Simulation summary

We ran DFT-r2SCAN on In4BSb5 in R-3m, No. 166 and found that its mass density is 6.970 g/cc, its average nearest-neighbor distance ⟨dNN⟩ is 2.890 Å, its a is 4.099 Å, its unit cell dimension c is 52.99 Å and its avg. NN distance at the B site (6 neighbors) is 2.664 Å. Measurements on unstrained NpGa3 (Pm-3m) find an ordered moment of 1.56 μB (polycrystal, for Np, 237Np Mössbauer hyperfine field). When NpGa3 in P4/mmm (+2.25% uniaxial strain along [110]) is calculated with DFT-HSE06 (remark: not the ground state), the electronic DOS in a window of about ±0.4 eV centered on the Fermi energy is 0.338 states/eV per atom and the highest spin moment of any atom is 3.528 Bohr magnetons. When La2SbSe in Imma, No. 74 is calculated with DFT-r2SCAN, the electronic DOS in a window of about ±0.4 eV centered on the Fermi energy is 0.429 states/eV per atom. When Fe6Pd5Ni in Immm, No. 71 is calculated with DFT-PBEsol, the volume is 12.8 Å^3/atom. We ran TASK on BiCrF6 in R-3, No. 148 and found that its net magnetic moment μ is 0.38 μB/atom. We ran DFT-PBEsol on ordered CoGe1.5Si0.5 in Aem2, No. 39 and found that its calculated electronic band gap is 0.00 eV. In experiments on unstrained PtSn4 (Ccce), the volume is 23.39 Å³/atom (diffraction). We ran HSE12 on PtSn4 in Ccce (+0.5% uniaxial strain along [100]) and found that its volume is 23.5 Å^3/atom. When Sr2TaZrO6 in R-3, No. 148 is calculated with DFT-r2SCAN (remark: doubtful), the unit cell dimension c is 14.02 Å. We ran DFT-r2SCAN on IrMn7 in Fm-3m, No. 225 (+1% uniaxial deformation along [001]) (remark: doubtful) and found that its total energy per atom referenced to zero strain is 0.023 meV per atom and its uniaxial stress σ (positive in tension) is -0.005 GPa. When unstrained Mn4N (Pm-3m) is measured, the saturation moment per atom is 0.234 μB (4.2 K, ferromagnetic component, neutron diffraction). We ran MS1 on tetramanganese nitride in Pm-3m, No. 221 (biaxially strained by -1.5% in the (110) plane) (remark: doubtful) and found that its net magnetic moment μ is 0.34 μB/atom. We ran r²SCAN+rVV10 on C3I3N3 in R-3c, No. 167 (at 4.5 GPa) and found that its volume is 18.0 Å^3/atom. We ran AM05 on MgLa2MoO6 in R-3 and found that its calculated electronic band gap is 0.00 eV. We ran DFT-r2SCAN on CmCl3 in P6_3/m, No. 176 and found that its highest spin moment of any atom is 6.779 Bohr magnetons. When fcc argon (at 8 GPa) is calculated with r²SCAN+D3(BJ), the volume is 23.0 Å^3/atom. We ran rVV10 on C6H4BrN3 in Fdd2, No. 43 and found that its E_form is 0.07 eV per atom. When Ca2Zn5Al2 in P4/mmm, No. 123 is calculated with DFT-PBEsol (remark: doubtful), the electronic DOS in a window of about ±0.2 eV centered on the Fermi energy is 0.432 states/eV per atom. When MnPt7Si2 in I4/mmm, No. 139 is calculated with SOGGA, the net magnetic moment μ is 0.42 μB/atom. We ran DFT-r2SCAN on Mn2NiMoO6 in R3, No. 146 (at 6 GPa) (remark: doubtful) and found that its volume strain εV is -2.939 %. We ran SevenNet-l3i5 (machine-learned potential) on IrAgCoCu in P3m1, No. 156 and found that its modulus of rigidity (Hill average) is 61.99 GPa, its polycrystalline Young's modulus (Hill) is 166.3 GPa, its C11 is 309.1 GPa, its C12 is 174.8 GPa, its C13 is 91.31 GPa and its C33 is 265.8 GPa. We ran DFT-PBEsol on strontium pyrotantalate in Cmc2_1, No. 36 (+3% biaxial strain parallel to (001), zero out-of-plane strain) (remark: doubtful) and found that its harmonic mean of the directional hole effective masses is 2.032 m0. We ran r²SCAN+rVV10 on FeTe3 in P21/m and found that its electronic DOS in a window of about ±0.2 eV centered on the Fermi energy is 0.570 states/eV per atom. When BaCa2Sc4O9 in R-3m, No. 166 is calculated with WC, the harmonic mean of the directional hole effective masses is 1.357 m0. When Cd3AsCl3 in Pm is calculated with PET-OMAD-S (machine-learned potential), the wavenumber of the lowest-lying optical phonon at the Brillouin zone centre (negative if imaginary) is 31.35 cm⁻¹. As measured, C14H10N4 (P-1) has a volume of 9.92 Å³/atom (296 K, diffraction). When C14H10N4 in P-1, No. 2 is calculated with SevenNet-l3i5+D3(BJ) (machine-learned potential), the volume is 9.1 Å^3/atom. When Pb7STe6 in C2/m, No. 12 is calculated with DFT-PBEsol, the volume is 32.2 Å^3/atom. We ran MACE-MPA-0 (machine-learned potential) on Hf3Fe4Sn in R-3m, No. 166 and found that its C44 is 81.63 GPa, its Voigt-Reuss-Hill Poisson ratio ν_VRH is 0.255, its aggregate compressional wave velocity VP is 4.599 km/s, its S-wave velocity of the polycrystalline material is 2.636 km/s and its ΘD (elastic) is 352.1 K. We ran OFR2 on TaRu3 in I4/mmm, No. 139 and found that its electronic DOS in a window of about ±0.2 eV centered on the Fermi energy is 1.025 states/eV per atom and its average Fermi velocity is 4.405 10⁵ m/s. When PtTe in P4_2/m, No. 84 is calculated with AM05 (remark: doubtful: it includes the strain energy of another functional's geometry), the E_form is -0.23 eV per atom. When ordered Be2ZnSe2.5Te0.5 in P3m1, No. 156 (biaxially strained by -0.5% in the (0001) plane) is calculated with DFT-PBEsol, the total energy per atom referenced to zero strain is 0.513 meV per atom and the mean biaxial stress (tension positive) is -0.771 GPa. When Fe2Pt3Pd2 in C2/m, No. 12 is calculated with MACE-MPA-0 (machine-learned potential), the K0 is 207 GPa. We ran r²SCAN+rVV10 on NbSn in I4/mmm, No. 139 (remark: doubtful: it includes the strain energy of another functional's geometry) and found that its E_form is -0.08 eV per atom. We ran MS0 on Cu2AgSb in P4/mmm, No. 123 and found that its volume is 15.5 Å^3/atom.